{"formula": "SbSe2", "sg": "R-3m", "case": "sheet, 4 layers", "xc": "PBEsol+D3(BJ)", "remark": "doubtful: the result may have an error that comes from the set-up or the analysis", "work function [eV]": 5.35}
{"formula": "Y2Cu2O2SeS", "sg": "Imma", "xc": "GGA-PBEsol", "m_e* [m_e]": 0.27}
{"formula": "Pt₅RhY₂", "sg": "Pbam", "case": "neutral platinum-on-rhodium antisite defect, supercell size: 32 atoms", "xc": "HSE", "density of electronic states g(E) within roughly 0.4 eV on either side of the Fermi level [states/eV per atom]": 0.613}
{"formula": "CoMg₄", "sg": "I4/m", "case": "neutral magnesium self-interstitial, supercell size: 60 atoms", "xc": "r²SCAN", "density of electronic states g(E) within roughly 0.4 eV on either side of the Fermi level [states/eV per atom]": 0.443, "spin polarization P close to the Fermi level [%]": -28.81, "net spin magnetic moment per cell [μ_B]": 12.04, "largest on-site spin moment [μ_B]": 1.569}
{"formula": "ZnB₂C₈N₈ (zinc tetracyanidoborate)", "case": "neutral carbon-on-nitrogen antisite defect (site 2 of 2) in a sheet, supercell size: 19 atoms", "xc": "HSE", "calculated maximum bandgap in the neighbourhood of the Fermi energy [eV]": 4.173, "calculated highest occupied to lowest unoccupied eigenvalue gap [eV]": 2.200, "net spin magnetic moment per cell [μ_B]": 1, "largest on-site spin moment [μ_B]": 0.263}
{"formula": "Al₂BiLaO₆", "sg": "Imm2", "case": "substitutional silicon impurity at the bismuth site, 1 out of 4", "xc": "r²SCAN", "net spin magnetic moment per cell [μ_B]": 1}
{"formula": "Co₃Fe₂", "sg": "I4/mmm", "case": "substitutional copper impurity at the cobalt site (8-fold site), 1 out of 15", "xc": "r²SCAN", "ΔE_sub [eV]": 0.97}
{"formula": "VTa₄Ge₃", "sg": "I4/mcm", "case": "(101) surface plane, 11.1 Å thick film", "xc": "HISS", "remark": "doubtful: it includes the strain energy of another functional's geometry", "specific surface energy [J/m^2]": 2.21}
{"formula": "TiMoZrSe₃Te₃", "sg": "Cm", "xc": "rev-vdW-DF2", "remark": "doubtful: the cell and its end members may not have kept one structure", "formation energy referenced to the Cm phases of Mo₂TiSe₃Te₃ and Zr₂TiSe₃Te₃ [meV per atom]": 78.50}
{"formula": "HfSb2", "sg": "I4/mcm", "case": "(101) surface, 9.0 Å film", "xc": "optB88-vdW", "work function [eV]": 4.86}
{"formula": "Zn₄Cd₂S₃Se₃", "sg": "P3m1", "case": "neutral zinc vacancy (site 4 of 4), 48-atom supercell, elemental reference states", "xc": "optB88-vdW", "remark": "doubtful: it includes the strain energy of another functional's geometry", "E_f [eV]": 3.01}
{"formula": "NiCo₇SiGe₃", "sg": "Pm", "case": "substitutional aluminum impurity at the germanium site (site 3 of 3), 1 out of 6", "xc": "GGA-PBEsol", "cell length a [Å]": 4.899, "unit cell dimension b [Å]": 3.749, "cell parameter along the c axis [Å]": 7.116, "mean dopant-site bond length (CN = 10) [Å]": 2.441, "change in average atomic volume [%]": -0.253}
{"formula": "RbHgTlCl6", "sg": "P312", "case": "(11-20) surface, 10.2 Å film", "xc": "HISS", "ionization energy [eV]": 8.75}
{"formula": "SnSi₆CGe₆", "sg": "P1", "case": "neutral germanium vacancy (site 6 of 6), 28-atom supercell, elemental reference states", "xc": "rMS-RPBEl", "remark": "doubtful: it includes the strain energy of another functional's geometry", "E_f [eV]": 1.42}
{"formula": "monoclinic tungsten diphosphide", "case": "neutral interstitial carbon atom, W-rich limit, 36-atom supercell", "xc": "r²SCAN", "E_f [eV]": 3.48}
{"formula": "Zn₂CdMg₃S₆", "sg": "R3m", "case": "substitutional phosphorus impurity at the sulfur site (site 5 of 6), 1 out of 18", "xc": "r²SCAN", "ΔE_sub [eV]": 2.62}
{"formula": "Ni₂SrSi₂", "sg": "I4/mmm", "case": "(101) surface plane, 11.2 Å thick film", "xc": "MACE-MPA-0 (machine-learned potential)", "specific surface energy [J/m^2]": 1.08}
{"formula": "SrB6", "sg": "Pm-3m", "experiment": "band gap = 1.15 eV (cubic hexaboride, single crystal, ARPES)", "xc": "GGA-PBEsol", "calculated energy band gap [eV]": 0.00}
{"formula": "AlGa₆Sb₇", "sg": "Imm2", "case": "substitutional germanium impurity at the gallium site (site 2 of 3), 1 out of 12", "xc": "GGA-PBEsol", "remark": "doubtful", "ΔE_sub [eV]": 0.89}
{"formula": "Ta5Mo4Pt", "sg": "P4/mmm", "case": "(101) surface, 12.6 Å film", "xc": "r2SCAN+SOC", "remark": "doubtful: the cells may differ in a second way, such as a distortion that only some of them made, so their differences needn't come from the stated change", "work function [eV]": 3.78}
{"formula": "Ir₂Si", "sg": "Pnma", "case": "(001) surface plane, 11.5 Å thick film", "xc": "N12", "specific surface energy [J/m^2]": 2.40}
{"formula": "Zn₃Se₂Te", "sg": "P6₃mc", "xc": "HSE", "ΔH_f [eV/atom]": -0.76}
{"formula": "Sn₂CuAs₃", "sg": "Cc", "case": "(010) surface plane, 6.2 Å thick film", "xc": "r2SCAN+D3(BJ)", "specific surface energy [J/m^2]": 0.80}
{"formula": "Zn₄RhSc", "sg": "F4̄3m", "case": "neutral zinc-on-rhodium antisite defect, supercell size: 24 atoms", "xc": "HSE", "calculated highest occupied to lowest unoccupied eigenvalue gap [eV]": 0.000}
{"formula": "CaHf4S8", "sg": "R-3m", "case": "Cr substituting for Hf (site 1 of 2), 1 in 8", "xc": "r2SCAN+rVV10", "density of electronic states g(E) within roughly 0.4 eV on either side of the Fermi level [states/eV per atom]": 0.321, "spin polarization P close to the Fermi level [%]": 21.43, "net spin magnetic moment per cell [μ_B]": 3.541, "largest on-site spin moment [μ_B]": 3.336}
{"formula": "CuScOS", "sg": "P4/nmm", "xc": "MACE-MPA-0+D3(BJ) (machine-learned potential)", "ΔH_f [eV/atom]": -2.04}
{"formula": "Al4Te3SSe2", "sg": "Cm", "xc": "GGA-PBEsol", "m_e* [m_e]": 0.38}
{"formula": "Fe5Pt5Pd2", "sg": "C2/m", "case": "(100) surface, 6.0 Å film", "xc": "r²SCAN", "net spin moment [Bohr magnetons per atom]": 1.55}
{"formula": "Al₂Pd₂La", "sg": "P4/nmm", "case": "neutral lanthanum-on-aluminum antisite defect (4-fold site), 30-atom supercell, elemental reference states", "xc": "r2SCAN+D3(BJ)-ATM", "remark": "doubtful: it includes the strain energy of another functional's geometry", "E_f [eV]": 1.15}
{"formula": "Y₅Ge₃C", "sg": "P6₃/mcm", "case": "substitutional zinc impurity at the germanium site, 1 out of 12", "xc": "HSE", "remark": "doubtful: it includes the strain energy of another functional's geometry", "ΔE_sub [eV]": 1.07}
{"formula": "CrZn6", "sg": "I4/mmm", "case": "Al substituting for Zn (site 1 of 2), 1 in 24", "xc": "GGA-PBEsol", "cell length a [Å]": 5.227, "cell parameter along the c axis [Å]": 7.462, "mean dopant-site bond length (CN = 10) [Å]": 2.636, "change in average atomic volume [%]": -0.204}
{"formula": "Au₂Nb₃", "sg": "I4/mmm", "case": "substitutional silicon impurity at the niobium site (next to 5 Au and 9 Nb), dopant: Si, 16.7%", "xc": "BEEF-vdW", "density of electronic states g(E) within roughly 0.4 eV on either side of the Fermi level [states/eV per atom]": 0.748}